First-principles data

When Sr3CdF8 (No. 221) is calculated with PBE, the bulk modulus B0 is 72 GPa.

We ran PBEsol on SiGe (No. 15) (P = 1 GPa) and found that its hole conductivity effective mass (directional harmonic mean) is 0.152 mₑ.

We ran SevenNet-0 (machine-learned potential) on LaAgAl3 (No. 107) (remark: without LO-TO splitting) and found that its highest Γ-point phonon frequency is 313 1/cm.

We ran PET-OMat-S (machine-learned potential) on K2NiF4-type strontium orthotitanate (biaxially strained by -2% in the (110) plane) and found that its total energy per atom referenced to zero strain is 9.322 meV/atom and its half-trace of the in-plane stress tensor (compression negative) is -5.558 GPa.

When NaS (R-3m) at ambient pressure is measured, the volume is 26.23 Å³/atom (diffraction). We ran SevenNet-l3i5 (machine-learned potential) on beta-sodium disulfide (P = 6 GPa) and found that its volume per atom is 19.1 Å^3/atom.

When Nowotny–Juza lithium zinc phosphide ([110] axis strained uniaxially by +2.25%) is calculated with PBE, the electron effective mass is 0.34 mₑ.

Experiment gives GaAl3N4 (alloy, P63mc) a band gap of 5.2 eV (film, doped, 295 K, photoluminescence). We ran r2SCAN on GaAl3N4 (No. 115) and found that its calculated VBM–CBM gap is 3.82 eV.

When Pb2TiZrO6 (P4/mmm) is calculated with MACE-MPA-0 (machine-learned potential), the lowest zone-centre optic mode frequency (negative when imaginary) is -214.6 1/cm.

When monoclinic RhBi2 (biaxially strained by -3% in the (001) plane) is calculated with r2SCAN, the maximum first-shell bond length around rhodium is 2.791 Å and the relative change in the (001) interplanar spacing is 2.699 %.

When Pt3In5Al (P3m1) is calculated with PW91 (remark: doubtful: it includes the strain energy of another functional's geometry), the E_form is -0.46 eV atom⁻¹.

When Ba3Sn2RuO9 (No. 164) is calculated with PBEsol, the E_form is -2.08 eV atom⁻¹.

When Fe2SSe (No. 99) is calculated with LDA (remark: doubtful), the second-order elastic constant C13 is 19.34 GPa, the second-order elastic constant C33 is 38.25 GPa, the second-order elastic constant C44 is 7.95 GPa and the νH is 0.273.